Simulation summary

Formula & Space group & System & Theory & Remark & Result & observed \\
\hline
trigonal InGaN$_2$ & #156 & biaxially strained by +2.4% in the ordered crystal's own (0001) plane & PBE+D3(BJ) & - & calculated largest spacing between adjacent energy levels near the Fermi level 0.291 eV; calculated HOMO-LUMO energy gap ΔE$_{HL}$ 0.291 eV & In0.5Ga0.5N (alloy, wurtzite, P63mc): band gap = 1.75 eV (film, 295 K, optical absorption) \\
cubic perovskite RbZnF$_3$ & #221 & Cd$_{\mathrm{Zn}}$, 1-in-8 replacement & PBEsol & - & lattice parameter along the a axis 4.151 Å; ⟨d⟩ from the doped site to its 6 NNs 2.191 Å; relative change in volume per atom 3.015 % & - \\
rhombohedral Hf$_2$Zr$_2$CN$_2$ & #160 & Vac$_{\mathrm{Hf}}$ (q = 0) (6-fold site), 28-atom cell, chemical potentials of the pure elements & PET-MAD-S 1.6 (machine-learned potential) & - & formation energy E$_f$ 4.94 eV & - \\
fluorite-type CoSi$_2$ & - & - & optB86b-vdW & doubtful: it includes the strain energy of another functional's geometry & E$_f$ -0.46 eV/atom & formation enthalpy = -98.7 kJ/mol (powder, 298 K, Knudsen effusion mass spectrometry) \\
SnS2 & I-42d & (110) surface, 7.6 Å film & HSEsol & - & ionization energy 6.92 eV & SnS2 (P-3m1): ionisation energy = 6.44 eV (single crystal, 300 K, slight surface contamination, possible band bending, XPS) \\
TaN & P-6m2 & (11-20) surface, 8.7 Å film & LDA (VWN) & doubtful: it includes the strain energy of another functional's geometry & surface energy per unit area 3.66 J m-2 & - \\
monoclinic NaOH & - & F$_{\mathrm{O}}$, 25% F doping, +0.75% biaxial strain in the (010) plane & PBE & - & net magnetic moment of the simulation cell (spin only) 1 μ_B; maximum atom-resolved spin moment 0.337 μ_B & - \\
delafossite PtCoO$_2$ & - & (11-20) surface plane, 7.1 Å thick film & PBE & - & electron work function 4.63 eV & - \\
Ba2LaTaO6 & C2/m & (010) surface, 12.1 Å film & PBEsol & - & calculated bandgap energy 2.52 eV & - \\
orthorhombic La$_2$PtAu & #38 & - & PET-OMat-S (machine-learned potential) & without LO-TO splitting & maximum zone-center phonon frequency (no LO-TO splitting) 124 1/cm & - \\
orthorhombic CsRbPdBr$_5$Cl & #44 & - & r2SCAN & - & E$_f$ -1.31 eV/atom & - \\
zinc-blende HgSe & - & Al$_{\mathrm{Hg}}$, 6.25% Al doping & LDA & - & calculated HOMO-LUMO energy gap ΔE$_{HL}$ 0.000 eV & - \\